First-principles data

Ba$_{2}$RuZnO$_{6}$ [Fm$\bar{3}$m] by PBEsol (remark: not the ground state) → formation energy -1.93 eV per atom
C$_{8}$H$_{20}$Cl$_{4}$Se$_{2}$Sn [P2$_{1}$/c], at 2 GPa by r2SCAN+D3(BJ)-ATM → volume 10.5 Å³ per atom; vs experiment: C8H20Cl4Se2Sn (P21/c) at ambient pressure: volume 11.92 Å³/atom (120 K, diffraction)
TiPt2S6 [P-31m] by PET-OMat-S (machine-learned potential) (remark: doubtful: it includes the strain energy of another functional's geometry) → formation energy -0.60 eV per atom
Ti$_{8}$NiHg$_{3}$ [P4/mmm] by r2SCAN → volume 17.2 Å³ per atom
Sb3InTe6 [R-3m], R-3m order with 0% unlike pairs by r2SCAN+D3(BJ) → density of states within about 0.4 eV of the Fermi level 0.187 states/eV per atom, energy relative to the R3m order 0.617 meV/atom
L12 Ni3Sn [Pm-3m], +1% biaxial strain in the (001) plane by SevenNet-l3i5 (machine-learned potential) → volume 13.0 Å³ per atom; vs experiment: unstrained Ni3Sn (Pm-3m): volume 13.03 Å³/atom (diffraction)
BaSrHg2Sb2 [P-3m1] by PET-MAD-S 1.6 (machine-learned potential) → formation energy -0.75 eV per atom
SrLaGaO$_{4}$ [I4mm], at the lattice parameters of SrLaAlO$_{4}$ by r2SCAN → mean distance to the nearest neighbour 2.089 Å, mean distance from the Ga site to its 6 nearest neighbours 1.958 Å